[r²SCAN] GaAuSr (Imm2, #44): interband ε2 (0.5 eV) = 38, interband ε2 (0.75 eV) = 18, interband ε2 (1 eV) = 22, interband ε2 (1.25 eV) = 23, interband ε2 (1.5 eV) = 27, interband ε2 (2 eV) = 17
[r²SCAN] VFeCoRh (I-4m2): bulk modulus = 184 GPa
[r²SCAN] GaIrCa (Imma, #74): energy of formation = -0.63 eV/atom
[r²SCAN] Ti6MnGe2 (P-62m): plasma frequency = 2.87 eV, rms Fermi velocity = 2.60 ×10⁵ m/s, resistivity times mean free path = 16.3 ×10⁻¹⁶ Ω m², lowest plasma frequency = 1.85 eV, highest plasma frequency = 4.23 eV, resistivity times mean free path along best axis = 7.73 ×10⁻¹⁶ Ω m²
[r²SCAN] Ga2Cu5Ir (Pbam, #55): width of hyperbolic range = 0.00 eV, mean interband ε2 from 800 to 2500 nm = 52
[r2SCAN+U] FeCs2O4 (Pnma, #62): nearest neighbours (Fe–O) = 1.64 Å, nearest neighbours (Cs–O) = 3.02 Å
[r²SCAN] BiY3Pb4O14 (R-3m, #166): energy of formation = -2.02 eV/atom
[r²SCAN] PdF2 (Pbca, #61): energy of formation = -1.36 eV/atom; vs experiment: PdF2 (P42/mnm): formation enthalpy = -495 kJ/mol (at 298 K, by solution calorimetry)
[r²SCAN] La4N2S3 (C2/c, #15): nearest neighbours (La–N) = 2.35 Å, nearest neighbours (La–S) = 2.96 Å
[r2SCAN+rVV10] Cs3K2P4 (C2/m): energy of formation = -0.55 eV/atom
[r2SCAN+rVV10 shifted to the HSE06 gap] HgCs6Cl8 (R-3, #148): onset of direct absorption at 1 per μm = 4.58 eV, theoretical onset above band gap = 0.19 eV, onset of direct absorption at 10 per μm = 4.67 eV, direct absorption at 589 nm = 0.00 per μm, efficiency of an ideal solar cell 0.5 μm thick by direct absorption = 0.0 %
[r2SCAN+rVV10 shifted to the HSE06 gap] Y2LaCs3S6 (C2/m, #12): refractive index at long wavelengths = 2.15, electronic permittivity = 4.64, refractive index at 589 nm = 2.25, birefringence at long wavelengths = 0.058, birefringence at 589 nm = 0.072, Abbe number = 15
[r2SCAN+rVV10] CsVPS5 (P-1): elastic constant (C44) = 5.7 GPa, elastic constant (C55) = 8.8 GPa, elastic constant (C66) = 2.1 GPa, elastic constant (C14) = -0.6 GPa, elastic constant (C15) = 1.9 GPa, elastic constant (C16) = -0.4 GPa
[r2SCAN+U] Na3Mn(BO3)(PO4) (P21/m): energy of formation = -2.41 eV/atom
[r2SCAN + spin-orbit coupling] CuAc4LiO8 (Cmmm, #65): valence spin splitting = 0.00 meV, valence spin splitting coefficient α = 0.00 eV Å, conduction spin splitting = 0.00 meV, conduction spin splitting coefficient α = 0.00 eV Å
[r²SCAN] Pd3RhLa6 (P2_1/c, #14): plasma frequency = 1.64 eV, rms Fermi velocity = 1.87 ×10⁵ m/s, resistivity times mean free path = 37.4 ×10⁻¹⁶ Ω m², lowest plasma frequency = 1.50 eV, highest plasma frequency = 1.81 eV, resistivity times mean free path along best axis = 34.2 ×10⁻¹⁶ Ω m²
[r2SCAN+rVV10] Ba2OS (Cmc21): electron mass (along a) = 0.43 m_e, electron mass (along c) = 0.66 m_e, electron mass (along b) = 0.72 m_e
[r2SCAN+rVV10] C16H11ClOSe (P-1, #2): nearest neighbours (C–H) = 1.08 Å, nearest neighbours (C–C) = 1.37 Å, nearest neighbours (O–Se) = 1.66 Å, nearest neighbours (C–Cl) = 1.74 Å
[r²SCAN] GaNiV (I4mm, #107): interband ε2 (0.5 eV) = 42, interband ε2 (0.75 eV) = 39, interband ε2 (1 eV) = 31, interband ε2 (1.25 eV) = 28, interband ε2 (1.5 eV) = 24, interband ε2 (2 eV) = 23
[r²SCAN] Ti4Nb2Zn3C3 (C2/c): mean Bader charge (Ti) = 1.47 e, mean Bader charge (Nb) = 1.26 e, mean Bader charge (Zn) = -0.80 e, mean Bader charge (C) = -2.00 e
[r²SCAN] CuPd2Nb (I4/mmm, #139): reflectance (450 nm) = 53 %, reflectance (550 nm) = 54 %, reflectance (633 nm) = 54 %, reflectance (650 nm) = 54 %
[r²SCAN] FeCr2V (F-43m, #216): plasma frequency = 3.50 eV, rms Fermi velocity = 3.69 ×10⁵ m/s, resistivity times mean free path = 15.4 ×10⁻¹⁶ Ω m², spin polarisation of current = 67 %
[r²SCAN] La4Ni3RuSi4 (P-4m2): mean Bader charge (La) = 1.24 e, mean Bader charge (Ni) = -0.52 e, mean Bader charge (Ru) = -1.10 e, mean Bader charge (Si) = -0.57 e
[r²SCAN] Zn4CuFe4 (I4/mmm, #139): field gradient Vzz (Fe) = -2.87 ×10²¹ V/m², field gradient's asymmetry (Fe) = 0.11, field gradient Vzz (Cu) = 1.91 ×10²¹ V/m², field gradient's asymmetry (Cu) = 0.00, quadrupole coupling size (Cu) = 10.1 MHz, highest NQR line (Cu) = 5.07 MHz